First-principles data

* rhombohedral WMg$_6$TeO$_{12}$ (R$\bar{3}$, No. 148): DFT-PBEsol calculated energy band gap 3.34 eV
* monoclinic ZnMnBr$_4$ (P2/m, No. 10): rev-vdW-DF2 calculated energy band gap 1.28 eV
* AgHgAsS3 (Cc), +0.5% biaxial strain in the (001) plane: mBJ calculated energy band gap 1.78 eV; vs experiment: unstrained AgHgAsS3 (Cc): band gap = 1.9 eV (powder)
* HfMoO5 (I4mm), on the lattice of WMoO5: revTPSS calculated energy band gap 1.21 eV
* rock-salt SrSe (Fm-3m), +2.4% uniaxial strain along [001]: GLLB-SC calculated energy band gap 4.34 eV; vs experiment: unstrained SrSe (NaCl type, Fm-3m): optical gap = 3.73 eV (300 K, absorption edge)
* orthorhombic VNbTi$_2$Si$_4$ (Pmmm, No. 47): rSCAN calculated energy band gap 0.00 eV
* rhombohedral Zn$_3$HgMgTe$_5$ (R3m, No. 160): LAK calculated energy band gap 0.92 eV
* rhombohedral Pd$_3$TeO$_6$ (R3, No. 146): DFT-PBEsol calculated energy band gap 0.00 eV
* hexagonal ReMoS$_4$ (P$\bar{6}$m2, No. 187), at 2 GPa: rSCAN calculated energy band gap 0.00 eV
* fluorite-type CuAl$_2$: WC calculated energy band gap 0.00 eV; vs experiment: CuAl2 (CuAl2 type, I4/mcm): band gap = 0 eV (a metal, no gap)
* orthorhombic PdPt$_3$Ir$_2$Si$_3$ (Amm2, No. 38), on the lattice of Co2Pt3PdSi3: BLYP calculated energy band gap 0.00 eV
* trigonal SbBN$_2$ (P$\bar{3}$m1, No. 164), +3% uniaxial strain along [0001]: HSE06@PBE calculated energy band gap 2.37 eV
* rhombohedral Ge$_5$Si$_9$ (R3m, No. 160), -0.75% uniaxial strain along [0001]: revTPSS calculated energy band gap 0.44 eV
* orthorhombic YScMgO$_4$ (Aem2, No. 39), at 12 GPa: DFT-r2SCAN calculated energy band gap 4.17 eV
* orthorhombic TaCu$_3$Se$_2$S$_2$ (Cmm2, No. 35), +2% biaxial strain in the (001) plane: PBE0 calculated energy band gap 3.35 eV
* trigonal Ga$_4$PAs$_3$ (P3m1, No. 156), at 1.5 GPa: HSE06@PBE calculated energy band gap 1.33 eV; vs experiment: Ga4PAs3 (alloy, F-43m): band gap = 1.72 eV (film, photoluminescence)
* orthorhombic ZnCdO$_2$ (Pmc2$_1$, No. 26): DFT-PBE (remark: doubtful: the gap is so narrow that the bands may be crossed or inverted) calculated energy band gap 0.14 eV
* tetragonal Cu$_2$CaSrO$_4$ (P4/mmm, No. 123), +0.5% biaxial strain in the (001) plane: DFT-PBEsol calculated energy band gap 0.00 eV
* hexagonal La2O3 (P-3m1), -0.5% biaxial strain in the (0001) plane: DFT-HSE06 calculated energy band gap 5.32 eV; vs experiment: unstrained La2O3 (P-3m1): band gap = 6.0 eV
* monoclinic VTa$_3$N$_4$O$_4$ (Cm, No. 8), +3% uniaxial strain along [010]: HSE03 calculated energy band gap 2.22 eV
* HfTi3Si4 (Pm): DFT (LDA) calculated energy band gap 0.00 eV
* orthorhombic AgNS$_2$ (Imm2, No. 44), at 8 GPa: r2SCAN+D3(BJ) calculated energy band gap 0.00 eV
* anatase HfO2 (I41/amd): PBE0 calculated energy band gap 6.87 eV; vs experiment: HfO2 (phase not stated): band gap = 5.55 eV
* monoclinic Co$_8$Si$_3$Ge (Pm, No. 6), +1.5% biaxial strain in the (001) plane, other dimensions held: DFT-PBE calculated energy band gap 0.00 eV
* Janus SnSSe: GW (G0W0@PBE) calculated energy band gap 1.37 eV; vs experiment: SnSSe (alloy, P-3m1): band gap = 1.59 eV (nanostructure, diffuse reflectance)
* orthorhombic BiOBr (bismuth(III) oxybromide) (Pnma, No. 62), +1.5% biaxial strain in the (001) plane: rVV10 calculated energy band gap 2.65 eV; vs experiment: unstrained BiOBr (P4/nmm): band gap = 2.75 eV (indirect)
* WMoS4 (P-6m2): GW (G0W0@PBE) calculated energy band gap 1.33 eV; vs experiment: WMoS4 (alloy, P63/mmc): band gap = 1.4 eV (photoluminescence at ambient conditions)
* cubic germanium(II) telluride: DFT-HSE06 calculated energy band gap 0.29 eV; vs experiment: GeTe (distorted rock salt, R3m): band gap = 0.6 eV
* orthorhombic PdSr$_2$O$_3$ (Immm, No. 71): GW (G0W0@PBE) calculated energy band gap 1.67 eV
* hexagonal Ga$_3$Hf$_5$ (P6$_3$/mcm, No. 193), -1.2% biaxial strain in the (0001) plane: DFT-PBEsol calculated energy band gap 0.00 eV
* tetragonal WCa$_2$TeO$_8$ (I$\bar{4}$, No. 82), -3% biaxial strain in the (100) plane, other dimensions held: DFT-PBEsol calculated energy band gap 2.78 eV
* MgSiN2 (P3m1): HSEsol calculated energy band gap 2.69 eV; vs experiment: MgSiN2 (wurtzite-type superstructure, orthorhombic, Pna21): band gap = 5.6 eV (powder, X-ray absorption and emission spectroscopy)